Compound	Symmetry	experiment	Theory	Remark	Heat of formation [eV/atom]
As6 Ga7 P1	R3m	-	GGA-PBEsol	-	-0.32
Pb1 S1 Se1 Zn1	P6₃mc	-	WC	doubtful: it includes the strain energy of another functional's geometry	-0.45
strontium scandium gold oxide Sr₂ScAuO₆	Fm3̄m	-	DFT-LDA	doubtful: it includes the strain energy of another functional's geometry	-2.38
Lu2O	P-3m1	-	SevenNet-l3i5 (machine-learned potential)	-	-1.79
tin lead arsenide SnPbAs₂	R3m	-	BEEF-vdW	-	0.09
Sb4 Sc5 Se1	I4/m	-	WC	-	-1.15
sodium palladium iodide Na₂PdI₆	R3̄	-	r2SCAN-L	doubtful: it includes the strain energy of another functional's geometry	-0.86
calcium rhodium chloride CaRhCl₆	R3̄	-	optPBE-vdW	doubtful: it includes the strain energy of another functional's geometry	-1.38
zinc sulphide	P4₂/mnm	ZnS (F-43m): formation enthalpy -206.1 kJ/mol	r2SCAN+D3(BJ)	doubtful: it includes the strain energy of another functional's geometry	-0.98
MnAu4Mg3	I4/mmm	-	BEEF-vdW	-	-0.45
Al3 Ga1 Ge4 Se4	R3̄m	-	rVV10	-	-0.46
As1 Pa1 Te1	P4/nmm	-	GGA-PBEsol	-	-0.86